According to r²SCAN, AgAl2CaGa2 in P-3m1 has a volume of 19 Å³ per atom.
At the r2SCAN+rVV10 level, platinum ditelluride in Cmcm shows a volume of 25 Å³ per atom. In the lab, PtTe2 (P-3m1) shows a volume of 24.43 Å³/atom (diffraction).
According to r²SCAN, Zr4NiGa3 in Pmm2 has a volume of 19 Å³ per atom.
At the r²SCAN level, Au5Cu2Ga2 in C2/m shows a volume of 16 Å³ per atom.
According to r²SCAN, AgAuPd4 in P2/c has a volume of 16 Å³ per atom.
At the r²SCAN level, Ga3PtY4 in Imm2 shows a volume of 23 Å³ per atom.
At the r²SCAN level, PtSr2 in Fm-3m shows a volume of 33 Å³ per atom.
At the r²SCAN level, Mg5Pt2Y in Immm shows a volume of 21 Å³ per atom.
At the r²SCAN level, Cu9Mn3P7Sm2 in P-6 shows a volume of 14 Å³ per atom. When it is measured, the volume is 14.62 Å³/atom (173 K, diffraction).
According to r²SCAN, CaIn7Pt2 in I4/mmm has a volume of 23 Å³ per atom.
According to r²SCAN, Ta4Nb3Ru in P4/mmm has a volume of 17 Å³ per atom.
At the r²SCAN level, BaN2Sn in I-42d shows a volume of 19 Å³ per atom.
At the r²SCAN level, N3S3Ti4V2 in C2/c shows a volume of 12 Å³ per atom.
According to r²SCAN, NpS3Ti in Pnma has a volume of 19 Å³ per atom.
According to r²SCAN, Sr5Au5Zn2 in C2/m has a volume of 27 Å³ per atom.
According to r²SCAN, Sn8O5(PO4)2 in C2/m has a volume of 16 Å³ per atom.
At the r2SCAN+U level, Cu2CoMn3(PO4)6 in P1 shows a volume of 12 Å³ per atom.
According to r²SCAN, Ni4Cu2Zn3 in C2/m has a volume of 11 Å³ per atom.
According to r2SCAN+rVV10, BrCl4Cs5 in I4/m has a volume of 43 Å³ per atom.
At the r2SCAN+rVV10 level, AtCl4Rb5 in C2/m shows a volume of 38 Å³ per atom.
According to r2SCAN+rVV10, AuBaLaSe3 in P21/m has a volume of 30 Å³ per atom.
According to r²SCAN, Am4O4S3 in Amm2 has a volume of 18 Å³ per atom.
At the r2SCAN+rVV10 level, MgRb2Te4Th in P2/m shows a volume of 37 Å³ per atom.
At the r2SCAN+U level, Cs2F12LiV3 in R-3 shows a volume of 15 Å³ per atom.